DFT results

1. Ba<sub>3</sub>La<sub>3</sub>AsP<sub>2</sub>Se<sub>3</sub> (Cm): MS2 (remark: doubtful: it includes the strain energy of another functional's geometry) energy of formation -1.84 eV/atom
2. ordered Hf<sub>0.5</sub>Ti<sub>0.5</sub>O<sub>2</sub> (I4<sub>1</sub>md): DFT-LDA (remark: doubtful: it includes the strain energy of another functional's geometry) energy of formation -3.63 eV/atom; vs lab value: HfTiO4 (orthorhombic alpha-PbO2 type, disordered, Pbcn): formation enthalpy -2034 kJ/mol (powder, 298 K, oxide-melt solution calorimetry with tabulated oxide enthalpies)
3. ordered Cd<sub>0.2</sub>Zn<sub>0.8</sub>S<sub>0.6</sub>Se<sub>0.4</sub> (I-4m2): vdW-DF2 (remark: doubtful: it includes the strain energy of another functional's geometry) energy of formation -0.78 eV/atom
4. silica (P6<sub>3</sub>22): DFT (PBEsol) energy of formation -2.76 eV/atom; vs lab value: SiO2 (α quartz, P3121): formation enthalpy -911 kJ/mol (298.15 K)
5. CaFeNiAs<sub>2</sub> (I-4m2): PET-OMat-S (machine-learned potential) (remark: not the ground state) energy of formation -0.57 eV/atom
6. Y<sub>6</sub>AsN<sub>2</sub>S<sub>2</sub> (C2/m): MS-B86bl (remark: doubtful: it includes the strain energy of another functional's geometry) energy of formation -1.58 eV/atom
7. NiPtAl (Pnma): DFT-LDA energy of formation -0.74 eV/atom
8. In2GaAlS6 (C2/c): r2SCAN meta-GGA energy of formation -0.88 eV/atom
9. TaSnS<sub>4</sub> (C2/m): rVV10 energy of formation -0.80 eV/atom
10. Sb<sub>6</sub>S<sub>3</sub>Se<sub>2</sub>Te<sub>4</sub> (Cm), 2D slab, 1-layer slab: r2SCAN+D3(BJ) energy of formation -0.16 eV/atom
11. Ba3InSb2O9 (P-3m1): r2SCAN meta-GGA energy of formation -2.33 eV/atom
12. ordered GeHf<sub>0.5</sub>Ti<sub>0.5</sub>O<sub>3</sub> (R3m): r2SCAN meta-GGA energy of formation -2.51 eV/atom